HSE06 hybrid DFT run on rhombohedral CdPbSe2 (space group R-3m), under an applied pressure of 1 GPa finished: theoretical smallest valence-to-conduction band gap at the same k-point = 1.324 eV
PBE+D3(BJ) run on trigonal ScI3 (space group P-31m) finished: crystallographic density D_x = 4.782 g/cm³, average nearest-neighbour interatomic distance = 2.876 angstrom, lattice parameter a = 7.103 angstrom, lattice constant c = 6.765 angstrom, mean bond length between the Sc site and its 6 nearest neighbours = 2.876 angstrom [measured: ScI3 (R-3): density 4.65 g/cm³]
DFT (PBEsol) run on tetragonal In2CuLiSe4 (space group I-4), (001) biaxial strain, ε = -1.5% finished: harmonic mean of the directional hole effective masses = 0.194 m_e, ΔE vs. the undeformed cell = 1.980 meV per atom, mean in-plane stress σ_∥ (positive = tensile) = -0.774 GPa
DFT (PBEsol) run on rhombohedral GeTe, (11-20) biaxial strain, ε = +0.8% finished: theoretical band-gap energy = 0.34 eV [measured: unstrained GeTe (R3m): optical gap 0.8 eV (crystalline, approximate absorption edge, probably Burstein-shifted above the true gap)]
BLYP run on tetragonal TiBaO3, (110) biaxial strain, ε = -1% (remark: doubtful: it relaxed to a cell whose proportions differ from the given one's by over 8%) finished: mean atomic volume = 14.2 Å3/atom [measured: unstrained TiBaO3 (P4mm): volume 12.81 Å³/atom (298 K, diffraction)]
DFT (PBE) run on monoclinic Y2GeSiO7 (space group Cm), -1.5% [001] uniaxial strain finished: mean atomic volume = 13.8 Å3/atom
LDA+U run on rhombohedral FeBiO3, under an applied pressure of 20 GPa finished: harmonic mean of the directional hole effective masses = 1.009 m_e, largest atomic spin magnetic moment = 4.204 μ_B [measured: FeBiO3 (rhombohedrally distorted perovskite, R3c) at ambient pressure: ordered moment 4.11 μB (single crystal, for Fe)]
PET-MAD-S 1.6 (machine-learned potential) run on orthorhombic Zr2PbBaO6 (space group Pmm2) finished: mean atomic volume = 14.8 Å3/atom